Computed values

When orthorhombic Pd4Cu2TiY [#25] is calculated with WC, the electronic DOS in a window of about ±0.4 eV centered on the Fermi energy is 0.566 states/eV per atom.

When antimony-site tin (site 3 of 6) in trigonal Ga2InSb3 [#156] (1 in every 18 substituted) is calculated with hybrid DFT (HSE06), the computed maximum gap around the Fermi energy is 0.210 eV and the computed highest occupied to lowest unoccupied eigenvalue gap is 0.000 eV.

We ran r2SCAN+rVV10 on a 2D form of orthorhombic PbInClI2 [#63] (2-layer slab) and found that its ionization potential is 5.64 eV.

We ran hybrid DFT (HSE06) on a neutral Sc vacancy in Sc2Pt2In [P4/mbm] (30-atom cell, from the pure elements) (remark: doubtful: it includes the strain energy of another functional's geometry) and found that its defect formation energy is 3.74 eV.

We ran DFT (r2SCAN) on a thin (001)-oriented layer of CrW (~12 Å thick, outermost W replaced by V) (remark: doubtful) and found that its computed energy gap is 0.00 eV.

We ran DFT (r2SCAN) on mercury-site germanium in tetragonal SnHgCu2S4 [#121] (1 in every 4 substituted) and found that its unit-cell edge length a is 5.611 Å, its length of lattice vector c is 10.88 Å, its average of the 4 shortest interatomic distances from the doping site is 2.609 Å and its relative change in volume per atom is 0.357 %.

When a neutral Ag vacancy (next to 3 Ag, 1 S and 2 Te) in Ag2TeS [Cmc21] (32-atom cell) is calculated with DFT (LDA), the electronic DOS in a window of about ±0.4 eV centered on the Fermi energy is 0.175 states/eV per atom.

When phosphorus-site sulfur in rhombohedral Y2PTe [#160] (dopant: S, 25%) is calculated with r2SCAN+SOC, the electronic DOS in a window of about ±0.4 eV centered on the Fermi energy is 0.406 states/eV per atom.

We ran optPBE-vdW on orthorhombic Al2PdPt2Zr3Mg [#38] (remark: doubtful: it includes the strain energy of another functional's geometry) and found that its formation energy per atom is -0.87 eV per atom.

When rhombohedral GaCu2PtSc4 [#166] is calculated with hybrid DFT (HSE06), the computed energy gap is 0.00 eV.

We ran r2SCAN+rVV10 on cubic LuRa2SbO6 [#225] and found that its formation energy per atom is -2.97 eV per atom.

We ran BEEF-vdW on wurtzite GaP [P63mc] and found that its volume per atom is 21.0 Å³ per atom. Measurements on GaP (F-43m) find a volume of 20.24 Å³/atom (diffraction).

When orthorhombic CoHf3Ge2 (100) [#62] (5.3-Å-thick slab) is calculated with hybrid DFT (HSE06), the computed energy gap is 0.00 eV.

When tetragonal Ga3In (100) [#139] (10.2-Å-thick slab) is calculated with DFT (r2SCAN), the computed energy gap is 0.00 eV.

We ran HSE12s on monoclinic CoMn2O6 [#12] (remark: not the ground state) and found that its largest atomic spin magnetic moment is 2.918 μ_B.

We ran rVV10 on a sheet of Ca2MnBr6 [C2/m] (2 layers) and found that its ionization potential is 6.36 eV.

We ran DFT (r2SCAN) on monoclinic GdTaO4 (gadolinium tantalate) [#13] and found that its computed maximum gap around the Fermi energy is 4.493 eV and its computed highest occupied to lowest unoccupied eigenvalue gap is 4.493 eV.

We ran r2SCAN+D3(BJ)-ATM+SOC on the (10-10) surface of Sc6ZnBi2 [P-62m] (6.7 Å film) and found that its computed energy gap is 0.00 eV.

When monoclinic TaLaBa2O6 [#12] is calculated with hybrid DFT (HSE06), the unit-cell edge length a is 10.51 Å, the b is 6.088 Å and the length of lattice vector c is 6.149 Å.

We ran r2SCAN+SOC on tetragonal AlAuNb (110) [#107] (8.4-Å-thick slab) and found that its γ_surf is 1.59 J m⁻².

When the (11-20) surface of Sc2Au4ZnGa [R-3m] (9.2 Å film) is calculated with DFT (PBEsol), the E_vac − E_F is 4.26 eV.

We ran DFT (r2SCAN) on titanium-site chromium in L12 Rh3Ti (1 in every 8 substituted) and found that its unit-cell edge length a is 3.815 Å, its average of the 12 shortest interatomic distances from the doping site is 2.658 Å and its relative change in volume per atom is -0.758 %.

When orthorhombic SnLa2O5 (010) [#55] (9.7-Å-thick slab) is calculated with DFT (PBEsol), the ionization potential is 4.38 eV.

When gallium-site tin (site 1 of 3) in monoclinic Ga3In3P5As [#6] (1 in every 6 substituted) is calculated with DFT (r2SCAN) (remark: doubtful), the energy of substitution is 1.45 eV.